First-principles data

At the r2SCAN+rVV10 level, EuMg2Bi2 (space group P-3m1) shows a net magnetization of 0.0 μ_B/atom. Experimentally, it has a saturation moment per atom of 1.36 μB (trigonal CaAl2Si2-type, single crystal, 2 K, SQUID magnetometry). At the r2SCAN+rVV10 level, LiO₂ (lithium superoxide) (space group R3̄m, rhombohedral) (remark: the magnetic order is undecided) shows a net magnetization of 0.0 μ_B/atom. According to r2SCAN, Mn3In (space group I4/mmm) has a net magnetization of 0.9 μ_B/atom. As measured, Mn3In (gamma-brass (D8_2) type, I-43m) has a saturation moment per atom of 0.038 μB (77 K). According to PBE, LaCo₄Cu (space group P6̄m2, hexagonal) has a net magnetization of 0.9 μ_B/atom. At the r2SCAN+rVV10 level, AcTe (space group Fm3̄m, cubic) shows a net magnetization of 0.0 μ_B/atom. According to r2SCAN+U+rVV10, CsCrCl₂F (space group Cc, monoclinic) has a net magnetization of 0.0 μ_B/atom. According to r2SCAN, Pt3CrO8 (space group P2/m) has a net magnetization of 0.2 μ_B/atom. At the r2SCAN level, KMo2Se2 (space group P-6m2) shows a net magnetization of 0.0 μ_B/atom. At the r2SCAN level, Si₃As₄S₁₂ (space group P23, cubic) shows a net magnetization of 0.0 μ_B/atom. At the r2SCAN level, MnNb₄N₅ (space group Cm, monoclinic) shows a net magnetization of 0.0 μ_B/atom. According to HSE06, Cu₃BS₃ (space group R3c, rhombohedral) has a net magnetization of 0.0 μ_B/atom. At the r2SCAN+U level, MgIn2TiO6 (space group Pmmn) shows a net magnetization of 0.0 μ_B/atom.